Calculated properties

According to BEEF-vdW, ordered AcLuTe₂.₅S₀.₅ in Cm, #8 (-2.4% isotropic strain within the (010) plane) has an elastic strain energy of 11.55 meV per atom and an avg. in-plane stress (+ = tension) of -2.308 GPa.
At the MVS level, SnSrSeO₆ in P312, #149 shows a theoretical band gap of 3.44 eV.
At the PET-OMat-S (machine-learned potential) level, Ga₄Pd₄NbZr₃ in Cm, #8 shows a GH of 36.48 GPa, a Young's modulus (Voigt–Reuss–Hill average) of 100.3 GPa, a maximum zone-centre vibrational frequency of the computational cell of 228.4 1/cm, a formation energy referenced to the I4mm phases of NbPdGa and ZrPdGa of 6.243 meV per atom, a Hill-averaged Poisson ratio of 0.374 and a polycrystalline P-wave velocity of 4.566 km s⁻¹.
According to GGA-PBEsol, Ir₅Re in Cmmm, #65 has an electronic DOS in a window of about ±0.2 eV centered on the Fermi energy of 0.772 states/eV per atom, a GH of 243.3 GPa, a Young's modulus (Voigt–Reuss–Hill average) of 603.6 GPa, a Hill-averaged Poisson ratio of 0.240, a polycrystalline P-wave velocity of 5.623 km s⁻¹ and a polycrystalline transverse sound velocity of 3.288 km s⁻¹.
According to r²SCAN, TiZnN₂ in I4̄2d, #122 (+3.38% [001]/[100] shear strain) (remark: without LO-TO splitting) has a maximum zone-center phonon frequency (no LO-TO splitting) of 772 1/cm.
When unstrained AlAgS2 (chalcopyrite, I-42d) is measured, the refractive index is 2.3. According to HSE06+BSE, AlAgS₂ in R3̄m, #166 (uniaxially strained by -3.6% along [11̄00], zero transverse strain) has a BSE refractive index at 589 nm of 2.959.
At the SG4 level, SrPdAg4 in P-6m2 shows an electronic DOS in a window of about ±0.2 eV centered on the Fermi energy of 0.291 states/eV per atom.
According to vdW-DF3-opt2, CdHg2ZnS4 in Amm2 (remark: doubtful: it includes the strain energy of another functional's geometry) has an E_f of -0.49 eV per atom.
Experiment gives unstrained HfSe2 (1T, P-3m1) a smallest direct gap of 2.02 eV (reflectivity). At the Hartree-Fock level, HfSe₂ in R3̄m, #166 (-3% isotropic strain within the (0001) plane) shows a theoretical minimum direct band gap of 8.055 eV.
According to r2SCAN+rVV10, ordered Ba₀.₅Sr₀.₂₅Ca₀.₂₅CO₃ in Pm, #6 has an E_f of -2.49 eV per atom.
At the MACE-MPA-0 (machine-learned potential) level, AlGaO₃ in P2₁/m, #11 (remark: without LO-TO splitting) shows a maximum zone-center phonon frequency (no LO-TO splitting) of 784 1/cm.
At the r2SCAN+SOC level, Ga₂InRu₆Nb₃ in Immm, #71 shows an electronic DOS in a window of about ±0.4 eV centered on the Fermi energy of 0.137 states/eV per atom and a formation energy referenced to the Fm3̄m phases of NbRu₂Ga and NbRu₂In of 9.149 meV per atom.
According to PET-OMat-S (machine-learned potential), AlGa₃N₃Sb in P3m1, #156 has a lowest Γ-point phonon frequency excluding acoustic modes (imaginary reported as negative) of 26.09 1/cm.
At the HSE06 level, InAg₃Mg₄ in P4/mmm, #123 (remark: without LO-TO splitting) shows a maximum zone-center phonon frequency (no LO-TO splitting) of 248 1/cm.
At the HSE06 level, ordered Ta₀.₅Nb₀.₅PtPd₄ in C2/m, #12 (uniaxially strained by +4.5% along [100], zero transverse strain) shows a theoretical band gap of 0.00 eV.
According to GGA-PBEsol, FeRuSi2 in P4/mmm has a GH of 113.2 GPa, a Young's modulus (Voigt–Reuss–Hill average) of 296.9 GPa, a maximum zone-centre vibrational frequency of the computational cell of 405.4 1/cm, a formation energy referenced to the Pm3̄m phases of FeSi and RuSi of 67.41 meV per atom, a Hill-averaged Poisson ratio of 0.312 and a polycrystalline P-wave velocity of 7.306 km s⁻¹.